## CrO3 (space group Ama2), N substituting for O (site 2 of 3), 4.17% N
r²SCAN+rVV10 results
calculated largest gap near EF: 1.627 eV
calculated E_LUMO − E_HOMO: 1.627 eV
measured: undoped CrO3 (Ama2): optical gap = 2.0 eV (crystalline)

## CrTi3N4 (space group Pm-3m), Cl on the N site (Cl_N) (next to 6 Ti), x_Cl = 25%
optB86b-vdW results
D(E) averaged from about 0.4 eV below to about 0.4 eV above EF: 0.549 states/eV per atom
spin polarization around the Fermi energy: 6.82 %
total spin magnetic moment of the cell: 2.935 Bohr magnetons
largest local magnetic moment (spin contribution): 2.684 Bohr magnetons

## InAl3N2As2 (space group P3m1)
MACE-MPA-0 (machine-learned potential) results
Debye temperature from elastic constants: 332.1 K

## 3R-MoS2 (space group R3m), sheet, 2 layers
non-SCC DFTB+LJ (tight binding) results
electron effective mass m*: 0.60 m_e

## alpha-GeSe (space group Pnma), sheet, 5 layers
DFT-LDA results
valence band maximum below the vacuum level: 4.94 eV
measured: GeSe (orthorhombic (GeS-type, Pnma)): ionisation energy = 5.47 eV (photoemission)

## In2Sc2YN5 (space group R-3m), Pb on the In site (Pb_In), substitution level 1/6
GGA-PBEsol results
total spin magnetic moment of the cell: 0.951 Bohr magnetons
largest local magnetic moment (spin contribution): 0.185 Bohr magnetons

## AlGaNP (space group P3m1), (11-20)-oriented surface, 10.6 Å thick
HSE06 hybrid DFT results
valence band maximum below the vacuum level: 5.51 eV

## SiWO4 (space group Cmmm), (100)-oriented surface, 12.7 Å thick
DFT-LDA results
D(E) averaged from about 0.2 eV below to about 0.2 eV above EF: 0.131 states/eV per atom

## body-centered cubic Au, Ag on a lattice site (Ag_Au), substitution level 1/32
GGA-PBE results
remark: doubtful
D(E) averaged from about 0.4 eV below to about 0.4 eV above EF: 0.282 states/eV per atom

## cubic Y2O3 (space group Ia-3), neutral interstitial Li atom (Li_i), simulation box of 40 atoms
WC results
calculated largest gap near EF: 3.772 eV
calculated E_LUMO − E_HOMO: 0.000 eV
measured: undoped Y2O3 (Ia-3): band gap = 5.6 eV (approximate value)

## Al3As2Sb (space group I-4m2), neutral missing Al atom (v_Al) (next to 4 As), simulation box of 54 atoms
HSE06 hybrid DFT results
calculated E_LUMO − E_HOMO: 0.362 eV

## SnCdSb2 (space group R3m)
rSCAN results
D(E) averaged from about 0.4 eV below to about 0.4 eV above EF: 0.195 states/eV per atom